1. orthorhombic CaCdAsI [Pmm2], P = 1 GPa: PBE V/N 37.9 A^3/atom
2. LaYScAlO6 [R3], +2.4% biaxial strain in the (10-10) plane: r2SCAN V/N 12.2 A^3/atom
3. monoclinic YSc₂InN₄ [P2/m], [001] axis strained uniaxially by +1%: PBEsol V/N 12.5 A^3/atom
4. trigonal ordered Sc₀.₅In₀.₅N [P3m1]: PBE V/N 15.2 A^3/atom
5. cubic aurous bromide [Fm3̄m]: LDA V/N 21.7 A^3/atom [experiment: AuBr (I41/amd): volume 27.85 Å³/atom (diffraction)]
6. monoclinic PdCo₂ [C2/m]: PBE V/N 12.6 A^3/atom
7. orthorhombic Cd₃SSe₂ [Imm2]: PBEsol V/N 27.0 A^3/atom
8. rhombohedral CdSn₃S₄ [R3̄m], [0001] axis strained uniaxially by +1.5%: PBE V/N 24.1 A^3/atom
9. tetragonal ordered Hf₀.₅Zr₀.₂₅Ti₀.₂₅O₂ [I4̄2m]: MACE-MPA-0 (machine-learned potential) V/N 11.2 A^3/atom
10. CdMnTe2 [Cm]: PBE V/N 33.9 A^3/atom
11. tetragonal AgO₂ [P4₂/mnm]: PBEsol V/N 13.9 A^3/atom
12. Ti4Al2CO [P-3m1]: MACE-MPA-0 (machine-learned potential) V/N 13.4 A^3/atom
13. HgMgSe2 [P63mc]: PBEsol V/N 27.6 A^3/atom
14. monoclinic ordered Hf₀.₂₅Zr₀.₇₅N [C2/m], [100] axis strained uniaxially by -2.4%: PET-OMat-S (machine-learned potential) V/N 11.9 A^3/atom
15. monoclinic Pt₃PdGe₂Si₂ [Pm], +2% (001) biaxial strain: PBEsol V/N 15.7 A^3/atom
16. tetragonal silver indium ditelluride [P4/mmm]: PET-MAD-S 1.6 (machine-learned potential) V/N 27.3 A^3/atom [experiment: AgInTe2 (I-42d): volume 33.02 Å³/atom (diffraction)]
17. tetragonal Ga₄Sn₃Pb [I4̄2m], P = 1.5 GPa: PBEsol V/N 22.6 A^3/atom
18. trigonal Mo₂ReS₆ [P3m1], P = 1.5 GPa: PBE+D3(BJ) V/N 16.7 A^3/atom
19. rhombohedral SbGaSe₂Te [R3m]: r2SCAN+D3(BJ)-ATM V/N 26.1 A^3/atom
20. rhombohedral Al₅BN₆ [R3]: PBEsol V/N 9.6 A^3/atom
21. monoclinic ordered LiGa₀.₅Al₀.₅O₂ [C2/m], +1% (001) biaxial strain: PBE V/N 8.9 A^3/atom
22. monoclinic ordered NbAs₀.₂₅P₀.₇₅ [Cm]: PET-MAD-S 1.6 (machine-learned potential) V/N 16.4 A^3/atom
23. tetragonal Cs₂PbSnI₆ [P4/m]: PBEsol V/N 46.3 A^3/atom
24. WMo3N4 [P3m1], P3m1 order with 12% unlike pairs: LDA V/N 9.7 A^3/atom
25. orthorhombic ordered W₀.₅Mo₀.₅PI [Pmc2₁], P = 2 GPa: optB88-vdW V/N 22.5 A^3/atom
26. trigonal ordered Hf₀.₈Zr₀.₂Se₂ [P3̄m1], -1.6% (0001) biaxial strain: rev-vdW-DF2 V/N 24.5 A^3/atom
27. orthorhombic zinc metasilicate [Ibam], [100] axis strained uniaxially by +1.5%: r2SCAN V/N 14.0 A^3/atom [experiment: unstrained ZnSiO3 (C2/c): volume 11.05 Å³/atom (diffraction)]
28. BaPb2S3 [P-3m1]: PBEsol V/N 27.8 A^3/atom
29. scheelite-type zirconium(IV) silicate, +2% (100) biaxial strain: PET-OMAD-S (machine-learned potential) V/N 10.0 A^3/atom [experiment: unstrained ZrSiO4 (I41/a): volume 9.81 Å³/atom (diffraction)]
30. orthorhombic LiZr₂NiIn [Cmmm]: PBE V/N 18.5 A^3/atom
31. Hg4SSe3 [P3m1]: PBEsol V/N 28.0 A^3/atom
32. rock-salt titanium(IV) carbide [Fm3̄m], P = 7.5 GPa: PBEsol V/N 9.6 A^3/atom [experiment: TiC (Fm-3m) at ambient pressure: volume 10.13 Å³/atom (diffraction)]